DFT results

We ran PBE+D3(BJ) on InGaPAs (#160) and found that its atomic volume is 24.4 Å³ per atom. We ran PBE+D3(BJ) on Sn2S3Se (P2/m) and found that its atomic volume is 23.2 Å³ per atom. When Si<sub>2</sub>CGe (#156) (external pressure of 8 GPa) is calculated with DFT (LDA), the atomic volume is 13.1 Å³ per atom. When cubic PbHfO3 (Pm-3m) is calculated with DFT (LDA), the atomic volume is 13.6 Å³ per atom. When PbHfO3 (Pbam) is measured, the volume is 13.97 Å³/atom (diffraction). We ran PET-OMat-S (machine-learned potential) on VW<sub>4</sub>Ge<sub>3</sub>Si<sub>7</sub> (#8) and found that its atomic volume is 14.0 Å³ per atom. We ran PET-MAD-S 1.6 (machine-learned potential) on In<sub>4</sub>GaAlP<sub>6</sub> (#156) and found that its atomic volume is 23.9 Å³ per atom. When In2Al5P2As5 (R3m) is calculated with PBE+D3, the atomic volume is 24.0 Å³ per atom. We ran DFT (LDA) on Hf<sub>3</sub>SnO<sub>8</sub> (#215) (external pressure of 10 GPa) and found that its atomic volume is 10.3 Å³ per atom.